First-principles data

UO2Br2 (#65) by r2SCAN+rVV10 with independent particles and HSE06's gap, where absorption reaches 1 per μm (remark: by direct transitions alone, 0.23 eV above the indirect gap) → threshold energy hν for an absorption coefficient of 1 per micron 3.21 eV
CuMgAsSe4 (#82) by r2SCAN+rVV10 with independent particles and HSE06's gap, where absorption reaches 1 per μm (remark: by direct transitions alone, 0.06 eV above the indirect gap) → threshold energy hν for an absorption coefficient of 1 per micron 1.45 eV
CdInGaSe4 (#82) by r2SCAN+rVV10 with independent particles and r2SCAN+rVV10's gap, where absorption reaches 1 per μm → threshold energy hν for an absorption coefficient of 1 per micron 1.42 eV
K2SrZn2O4 (#12) by r2SCAN with independent particles and HSE06's gap, where absorption reaches 1 per μm (remark: by direct transitions alone, 0.08 eV above the indirect gap) → threshold energy hν for an absorption coefficient of 1 per micron 3.60 eV
Cs2CdGe4 (#44), gap: HSE06, wavelength: 1550, thickness: 500 by r2SCAN+rVV10 with independent particles and HSE06's gap, where absorption reaches 1 per μm (remark: by direct transitions alone, 0.51 eV above the indirect gap) → threshold energy hν for an absorption coefficient of 1 per micron 2.18 eV
zincblende BP (#216) by r2SCAN with independent particles and HSE06's gap, where absorption reaches 1 per μm (remark: by direct transitions alone, 2.38 eV above the indirect gap) → threshold energy hν for an absorption coefficient of 1 per micron 4.34 eV
Sr4SbBr5 (#71) by r2SCAN+rVV10 with independent particles and HSE06's gap, where absorption reaches 1 per μm → threshold energy hν for an absorption coefficient of 1 per micron 2.10 eV
ThGeO4 (#88) by an independent-particle absorption spectrum (r2SCAN, shifted to HSE06's gap) → threshold energy hν for an absorption coefficient of 1 per micron 6.14 eV, ion-clamped dielectric constant within the independent-particle approximation (IPA) 3.78, long-wavelength birefringence in the independent-particle approximation 0.000, long-wavelength refractive index (IPA) 1.94, birefringence at 589 nm (if below the direct band gap) 0.000, refractive index at 589 nm (for photon energies below the direct gap) 1.97; vs experimental value: ThGeO4 (I41/amd): refractive index 1.954 (at 589 nm, along c, polarizing microscope)
Cs2InBiH2 (#44) by r2SCAN+rVV10 with independent particles and r2SCAN+rVV10's gap, where absorption reaches 1 per μm (remark: by direct transitions alone, 0.12 eV above the indirect gap) → threshold energy hν for an absorption coefficient of 1 per micron 1.61 eV
BaMgAs2O7 (#14), gap: G0W0, wavelength: 205, thickness: 500 by r2SCAN+rVV10 with independent particles and G0W0's gap, where absorption reaches 1 per μm (remark: by direct transitions alone, 0.35 eV above the indirect gap) → threshold energy hν for an absorption coefficient of 1 per micron 7.34 eV
CsScTe2 (#194), gap: own, wavelength: 589, thickness: 500 by r2SCAN+rVV10 with independent particles and r2SCAN+rVV10's gap, where absorption reaches 1 per μm (remark: by direct transitions alone, 0.58 eV above the indirect gap) → threshold energy hν for an absorption coefficient of 1 per micron 1.70 eV
rhombohedral NaAsF6 (#148), gap: own, wavelength: 589, thickness: 500 by r2SCAN with independent particles and r2SCAN's gap, where absorption reaches 1 per μm (remark: by direct transitions alone, 0.49 eV above the indirect gap) → threshold energy hν for an absorption coefficient of 1 per micron 7.18 eV
NaBeAs (#194) by r2SCAN+rVV10 with independent particles and HSE06's gap, where absorption reaches 1 per μm (remark: by direct transitions alone, 0.61 eV above the indirect gap) → threshold energy hν for an absorption coefficient of 1 per micron 2.60 eV
YOBr2 (#12) by r2SCAN+rVV10 with independent particles and HSE06's gap, where absorption reaches 1 per μm (remark: by direct transitions alone, 0.30 eV above the indirect gap) → threshold energy hν for an absorption coefficient of 1 per micron 3.57 eV
BiSeI (Pmmn) by r2SCAN+rVV10 with independent particles and r2SCAN+rVV10's gap, where absorption reaches 1 per μm → threshold energy hν for an absorption coefficient of 1 per micron 1.07 eV
RbCu2TaS4 (#40) by r2SCAN with independent particles and HSE06's gap, where absorption reaches 1 per μm → threshold energy hν for an absorption coefficient of 1 per micron 3.33 eV
K3Hg6Sn4F23 (#12) by r2SCAN with independent particles and HSE06's gap, where absorption reaches 1 per μm (remark: by direct transitions alone, 0.14 eV above the indirect gap) → threshold energy hν for an absorption coefficient of 1 per micron 3.61 eV
SbI2Cl (#71), gap: HSE06, wavelength: 589, thickness: 500 by r2SCAN with independent particles and HSE06's gap, where absorption reaches 1 per μm (remark: by direct transitions alone, 0.21 eV above the indirect gap) → threshold energy hν for an absorption coefficient of 1 per micron 1.58 eV
MgTi5Sb2O16 (#65) by r2SCAN with independent particles and HSE06's gap, where absorption reaches 1 per μm (remark: 0.57 eV above the gap) → threshold energy hν for an absorption coefficient of 1 per micron 4.05 eV
B2S3 (#167) by r2SCAN with independent particles and HSE06's gap, where absorption reaches 1 per μm → threshold energy hν for an absorption coefficient of 1 per micron 2.46 eV
GeS2 (#137) by r2SCAN+rVV10 with independent particles and HSE06's gap, where absorption reaches 1 per μm (remark: by direct transitions alone, 0.33 eV above the indirect gap) → threshold energy hν for an absorption coefficient of 1 per micron 2.59 eV
beta-NaFeO2-type ZnGeN2 by r2SCAN+rVV10 with independent particles and HSE06's gap, where absorption reaches 1 per μm → threshold energy hν for an absorption coefficient of 1 per micron 3.35 eV
ReAlSi (P4/nmm), gap: HSE06, wavelength: 589, thickness: 500 by r2SCAN with independent particles and HSE06's gap, where absorption reaches 1 per μm (remark: by direct transitions alone, 0.64 eV above the indirect gap) → threshold energy hν for an absorption coefficient of 1 per micron 1.66 eV
LiCa3NbN4 (#15) by r2SCAN with independent particles and HSE06's gap, where absorption reaches 1 per μm (remark: by direct transitions alone, 0.92 eV above the indirect gap) → threshold energy hν for an absorption coefficient of 1 per micron 2.91 eV